Calculated properties

sodium niobium oxide NaNbO3 (R3c); GGA-PBEsol; cell volume per atom: 11.9 Å^3/atom [experimental value: volume 11.93 Å³/atom (84 K, diffraction)]
MgPbSSe (P4/mmm); GGA-PBEsol; cell volume per atom: 23.5 Å^3/atom